InSn (Pm-3m) | MACE-MPA-0 (machine-learned potential) (remark: without LO-TO splitting) | highest-frequency Γ mode without LO–TO splitting: 88 cm-1
ScFePd (Imma) | MACE-MPA-0 (machine-learned potential) | formation energy: -0.40 eV/atom
SnGe4C (P3m1) | GGA-PBE (remark: without LO-TO splitting) | highest-frequency Γ mode without LO–TO splitting: 588 cm-1
rock salt CrN (Fm-3m) | PW91 (remark: not the ground state) | D(EF): 1.242 states/eV per atom | mean Fermi velocity ⟨vF⟩: 1.930 10⁵ m/s | DOS spin polarization near EF: 81.86 % | largest on-site spin moment: 2.592 Bohr magnetons [expt.: ordered moment = 2.4 μB (for Cr, in the orthorhombic phase below the Néel point, by neutron diffraction)]
ordered Ta0.5Nb0.5Re (P2/m) | PET-MAD-S 1.6 (machine-learned potential) | modulus of rigidity (Hill average): 79.22 GPa | polycrystalline Young's modulus (Hill): 207.9 GPa | Voigt-Reuss-Hill Poisson ratio ν_VRH: 0.312 | longitudinal wave velocity of the polycrystalline aggregate: 4.174 km/s | transverse elastic wave velocity in the polycrystal: 2.182 km/s | elastic Debye temperature θD: 287.6 K
Ga3P2As (Imm2), on the lattice of In3P2As | PET-MAD-S 1.6 (machine-learned potential) | incompressibility: 24 GPa
γ′-Ni3Al (Pm-3m) | MACE-MPA-0 (machine-learned potential) | volume per atom: 11.3 A^3/atom
MgPb2TeO6 (Fm-3m), +1.5% biaxial strain in the (001) plane, other dimensions held | GGA-PBEsol (remark: doubtful) | hole conductivity effective mass (directional harmonic mean): 1.557 m₀
CaMnO2 (I41/amd) | r²SCAN | theoretical electronic band gap: 2.34 eV
SrZn2Ga2 (P4/nmm) | GGA-PBE | formation energy: -0.35 eV/atom
Hf4Ni7Ge6 (Im-3m), +0.8% uniaxial strain along [001] | MACE-MPA-0 (machine-learned potential) | volume per atom: 14.6 A^3/atom
15R-SiC, +0.5% uniaxial strain along [0001] | PET-OMAD-S (machine-learned potential) | volume per atom: 10.4 A^3/atom [expt.: unstrained SiC (P3m1): volume = 10.35 Å³/atom (diffraction)]
SrTiZn6Ge3 (P-6) | BLYP | volume per atom: 18.7 A^3/atom
Zr4GeSb7 (Pm), +0.8% biaxial strain in the (001) plane | PET-MAD-S 1.6 (machine-learned potential) | total energy per atom referenced to zero strain: 1.556 meV per atom | half-trace of the in-plane stress tensor (compression negative): 1.290 GPa
ordered Sn1.5Ge0.5C (P63mc), -1.5% biaxial strain in the (11-20) plane | PET-OMAD-S (machine-learned potential) | total energy per atom referenced to zero strain: 4.389 meV per atom | half-trace of the in-plane stress tensor (compression negative): -2.458 GPa
plattnerite (PbO2), +0.8% uniaxial strain along [110] | PET-OMat-S (machine-learned potential) | min. optical phonon freq. at Γ (imag. as negative): -39.26 cm-1
PtTe2 (P-3m1), at 4.5 GPa | r²SCAN+rVV10 (remark: doubtful) | mean Fermi velocity ⟨vF⟩: 5.990 10⁵ m/s
Pb2AlTaO6 (Fm-3m), on the lattice of Ba2AlTaO6 | AM05 (remark: without LO-TO splitting) | highest-frequency Γ mode without LO–TO splitting: 773 cm-1
KAg2Cl3 (Immm) | r²SCAN | incompressibility: 34 GPa
Ru4SiGe (P-6m2) | GGA-PBE | volume per atom: 13.8 A^3/atom
LiLaSb2O7 (I-4m2) | MACE-MPA-0 (machine-learned potential) (remark: without LO-TO splitting) | highest-frequency Γ mode without LO–TO splitting: 763 cm-1
ordered Sn0.5Ge0.5 (P63mc), +2.4% biaxial strain in the (11-20) plane | DFT-LDA (remark: without LO-TO splitting) | highest-frequency Γ mode without LO–TO splitting: 234 cm-1
MnFeCo2Ni4 (Pmm2), +1% uniaxial strain along [100] | MEAM (force field) | total energy per atom referenced to zero strain: 0.496 meV per atom | uniaxial stress σ (positive in tension): 1.423 GPa
AuTeI (P21/c), -1.5% biaxial strain in the (010) plane | PBE0@PBE | theoretical direct gap Eg,dir: 1.906 eV [expt.: unstrained AuTeI (P21/c): optical gap = 0.9 eV (approximate value, spectral reflectance)]
Hf4WC5 (R-3m), +0.8% uniaxial strain along [0001] | LDA (VWN) | mean density of states in a window of roughly ±0.2 eV centred on EF: 0.208 states/eV per atom
PbGe2Te3 (Immm) | GGA-PBEsol | volume per atom: 28.3 A^3/atom
2H-NbSe2 (P63/mmc) | GFN1-xTB (tight binding) | volume per atom: 17.8 A^3/atom [expt.: volume = 21.44 Å³/atom (diffraction)]
h-BN (P63/mmc), +1.5% biaxial strain in the (0001) plane | vdW-DF | theoretical direct gap Eg,dir: 3.513 eV [expt.: BN (hexagonal (layered), P63/mmc): smallest direct gap = 6.42 eV (film, 300 K, photocurrent excitation spectroscopy)]
Pb2ZrTiO6 (I4mm) | GGA-PBE (remark: doubtful: it includes the strain energy of another functional's geometry) | formation energy: -2.37 eV/atom
ordered W0.75Mo0.25Te2 (Pm) | r²SCAN (remark: doubtful: it includes the strain energy of another functional's geometry) | formation energy: -0.12 eV/atom
GaAl2N3 (Pm), +0.5% uniaxial strain along [010] | GGA-PBE | hole conductivity effective mass (directional harmonic mean): 0.611 m₀ | total energy per atom referenced to zero strain: 0.237 meV per atom | uniaxial stress σ (positive in tension): 1.462 GPa
Sc2InN3 (Immm) | RPBE | theoretical direct gap Eg,dir: 1.655 eV